Computed values

Q: What does GGA-PBEsol give for Ni2Cu2N (P4/mmm)?
A: The a is 3.770 Å, the c is 3.641 Å, the ρ_calc is 8.293 g cm⁻³, the ⟨d_NN⟩ is 2.006 Å, the shortest bond length from Ni to its first coordination sphere is 1.821 Å and the largest Ni–ligand distance in the first coordination shell is 2.666 Å.

In experiments on SiC (P63mc), a = 3.081, c = 15.117 Å (6H) and the density is 3.2 g/cm³ (α (6H)).
Task: estimate the GGA-PBEsol result for moissanite-6H (SiC).
Answer: a 3.079 Å, c 15.11 Å, ρ_calc 3.221 g cm⁻³, ⟨d_NN⟩ 1.885 Å, shortest bond length from Si to its first coordination sphere 1.884 Å and largest Si–ligand distance in the first coordination shell 1.894 Å

In experiments on LaCu2 (P6/mmm), a = 4.346, c = 3.82 Å (300 K, powder X-ray diffraction).
Task: estimate the GGA-PBE result for LaCu2 (#191).
Answer: a 4.338 Å, c 3.838 Å, ρ_calc 7.061 g cm⁻³ and ⟨d_NN⟩ 2.722 Å

Q: What does GGA-PBE give for Tm2Ni15Ga2 (#166)?
A: The a is 8.269 Å and the c is 12.20 Å.

In the lab, MoN (hexagonal) shows a density of 9.18 g/cm³ (theoretical density).
Task: estimate the PBE+D3(BJ) result for NiAs-type MoN.
Answer: a 2.837 Å, c 5.658 Å, ρ_calc 9.259 g cm⁻³, ⟨d_NN⟩ 2.164 Å and minimum Mo–neighbor distance d_min 2.164 Å

Q: What does GGA-PBE give for ordered ZnS0.5Te0.5 (#115)?
A: The a is 4.122 Å, the c is 5.797 Å, the ρ_calc is 4.897 g cm⁻³, the ⟨d_NN⟩ is 2.473 Å, the shortest bond length from Zn to its first coordination sphere is 2.422 Å and the largest Zn–ligand distance in the first coordination shell is 2.625 Å.

Q: What does r²SCAN give for Y3TiO6 (#189) (under biaxial strain of +0.75% in the (0001) plane)?
A: The a is 6.880 Å, the c is 4.213 Å, the ρ_calc is 3.947 g cm⁻³, the ⟨d_NN⟩ is 2.066 Å, the shortest bond length from Ti to its first coordination sphere is 1.896 Å and the largest Ti–ligand distance in the first coordination shell is 2.106 Å.

Q: What does GGA-PBE give for ordered CoGe1.75Si0.25 (#5)?
A: The a is 10.84 Å, the lattice parameter b is 5.640 Å, the c is 5.639 Å, the ρ_calc is 7.440 g cm⁻³, the ⟨d_NN⟩ is 2.441 Å and the cell angle beta (conventional cell) is 90.10 degrees.

Experiment gives unstrained CsVBr3 (CsNiCl3 type, P63/mmc) a = 7.56, c = 6.32 Å.
Q: What does GGA-PBEsol give for CsVBr3 (#194) (under biaxial strain of -3% in the (0001) plane)?
A: The a is 7.236 Å, the c is 6.462 Å, the ρ_calc is 4.801 g cm⁻³, the ⟨d_NN⟩ is 2.802 Å, the shortest bond length from V to its first coordination sphere is 2.598 Å and the largest V–ligand distance in the first coordination shell is 2.598 Å.

When Ca3Cu2O4Cl2 (I4/mmm) is measured, a = 3.861 Å (powder).
Q: What does GGA-PBE give for Ca3Cu2O4Cl2 (#139)?
A: The a is 3.879 Å, the c is 21.94 Å, the ρ_calc is 3.845 g cm⁻³, the ⟨d_NN⟩ is 2.257 Å, the shortest bond length from O to its first coordination sphere is 1.941 Å and the largest O–ligand distance in the first coordination shell is 1.941 Å.

Task: estimate the r²SCAN result for Co3PdSi4 (#146).
Answer: a 6.325 Å, c 7.886 Å, ρ_calc 7.212 g cm⁻³ and ⟨d_NN⟩ 2.329 Å

In the lab, La2IrIn8 (P4/mmm) shows a = 4.703, c = 12.36 Å (powder X-ray diffraction of In-flux-grown crystals).
Task: estimate the r²SCAN result for La2IrIn8 (#123) (under biaxial strain of +1.2% in the (001) plane).
Answer: a 4.789 Å, c 12.32 Å, ρ_calc 8.159 g cm⁻³, ⟨d_NN⟩ 3.097 Å, shortest bond length from La to its first coordination sphere 3.316 Å and largest La–ligand distance in the first coordination shell 3.749 Å